Computed values

Q: What does DFT (PBEsol) give for Au3In4Sb2 (space group Immm)?
A: The E_f is -0.15 eV/atom.

Task: estimate the SevenNet-0 (machine-learned potential) result for Y3ScAl4 (space group Im-3m).
Answer: volume per atom 22.5 Å³/atom

Q: What does r2SCAN+SOC give for HfZrAg (space group P4/mmm)?
A: The electronic DOS in a window of about ±0.2 eV centered on the Fermi energy is 0.419 states/eV per atom.

Q: What does r2SCAN meta-GGA give for a Ga-on-Ge substitution in Pd7AlGe2 (space group I4/mmm) (1 in 6)?
A: The ΔE_sub is -0.25 eV.

Task: estimate the r2SCAN+rVV10 result for Nb2VS6 (space group Cm).
Answer: total magnetic moment per atom 0.31 μ_B/atom

Task: estimate the HISS result for the (1 0 1) surface plane of powellite (calcium molybdate) (14.2 Å film).
Answer: computed direct gap E_g,dir 5.949 eV
In experiments on bulk CaMoO4 (I41/a), the band gap is 4.76 eV (single crystal, optical absorption edge).

Q: What does GAM give for the (10-10) surface plane of Sc3RuPt2 (space group P-3m1) (3.9 Å film)?
A: The computed VBM–CBM gap is 0.00 eV.

Task: estimate the HSE12s+SOC result for the (0 0 1) surface plane of Mg2Au3Ag4 (space group C2/m) (8.1 Å film).
Answer: computed VBM–CBM gap 0.00 eV